{"compound": "Zr2Te4O11Cl2", "space_group": "P-1", "method": "r2SCAN+rVV10", "nearest neighbours (Te–O) [Å]": 1.83, "nearest neighbours (Zr–O) [Å]": 2.01, "nearest neighbours (Te–Cl) [Å]": 2.81}
{"compound": "EuC10", "space_group": "Im-3", "experiment": "volume 9.94 Å³/atom (diffraction)", "method": "r2SCAN meta-GGA", "volume [Å³ per atom]": 9.9}
{"compound": "IrFr2F6", "space_group": "I4/mmm", "method": "r2SCAN meta-GGA", "electron mass (in the ab plane) [m_e]": 14, "electron mass (along c) [m_e]": 20}
{"compound": "CdErCsSe3", "space_group": "Cmcm", "method": "r2SCAN+rVV10", "hole mass (along a) [m_e]": 0.33, "hole mass (along c) [m_e]": 1.4, "hole mass (along b) [m_e]": 4.1}
{"compound": "Mg4GaSi3", "space_group": "Pmm2", "method": "r2SCAN meta-GGA", "wavelength (dip in reflectance) [nm]": 730, "reflectance (dip in reflectance) [%]": 37}
{"compound": "Li4TlSbO6", "space_group": "C2/m", "method": "r2SCAN meta-GGA", "nearest neighbours (Sb–O) [Å]": 1.97, "nearest neighbours (Li–O) [Å]": 2.09, "nearest neighbours (Tl–O) [Å]": 2.23}
{"compound": "V2CoAg2S6", "space_group": "C2/m", "method": "r2SCAN meta-GGA", "field gradient Vzz (Co) [×10²¹ V/m²]": 3.00, "field gradient's asymmetry (Co)": 0.40, "quadrupole coupling size (Co) [MHz]": 30.5, "highest NQR line (Co) [MHz]": 6.43, "field gradient Vzz (V) [×10²¹ V/m²]": -5.53, "field gradient's asymmetry (V)": 0.92}
{"compound": "Ru2Sr2Ge2C", "space_group": "C2/m", "method": "r2SCAN meta-GGA", "states at the Fermi level per eV per atom of its element (Sr 4d)": 0.24, "states at the Fermi level per eV per atom of its element (Ru 4d)": 0.44, "states at the Fermi level per eV per atom of its element (Ge 4s)": 0.029, "states at the Fermi level per eV per atom of its element (Ge 4p)": 0.24, "states at the Fermi level per eV per atom of its element (C 2p)": 0.14}
{"compound": "scheelite-type KTcO4", "space_group": "I41/a", "method": "r2SCAN meta-GGA", "gap slope with pressure [meV/GPa]": -43.1, "calculated gap slope with log volume [eV]": 1.08, "calculated least direct gap slope with log volume [eV]": 1.08, "hydrostatic bulk modulus [GPa]": 25.1}
{"compound": "PaAsTe", "space_group": "I4/mmm", "method": "r2SCAN+rVV10", "net magnetic moment [μB per atom]": 0.00}
{"compound": "Au2Mg3Sc", "space_group": "Pmc21", "method": "r2SCAN meta-GGA", "field gradient Vzz (Sc) [×10²¹ V/m²]": 1.88, "field gradient's asymmetry (Sc)": 0.62, "quadrupole coupling size (Sc) [MHz]": 9.99, "highest NQR line (Sc) [MHz]": 2.05}
{"compound": "KLiSeO3·2H2O", "space_group": "P1", "method": "r2SCAN meta-GGA", "electrons per atom (filled shells, O 2p)": 5.0, "band centre from the valence band top (filled shells, O 2p) [eV]": -2.88}
{"compound": "HgBrF5", "space_group": "C2/c", "method": "r2SCAN+rVV10", "calculated least direct gap with spin-orbit coupling [eV]": 2.52}
{"compound": "BiGa4As3", "space_group": "Amm2", "method": "r2SCAN+rVV10", "band centre from the Fermi level (filled shells, Bi 6p) [eV]": -3.02, "electrons per atom (filled shells, As 4s)": 1.5, "band centre from the Fermi level (filled shells, As 4s) [eV]": -11.74, "electrons per atom (filled shells, As 4p)": 3.6, "band centre from the Fermi level (filled shells, As 4p) [eV]": -3.83}
{"compound": "ordered LaSe0.5S0.5", "space_group": "R-3m", "method": "r2SCAN+rVV10", "permittivity at 633 nm (ε1)": -2.7, "permittivity at 633 nm (ε2)": 2.2}
{"compound": "Sr4AsPCl2", "space_group": "P2/m", "method": "r2SCAN+rVV10", "mean electron effective mass [electron masses]": 0.47}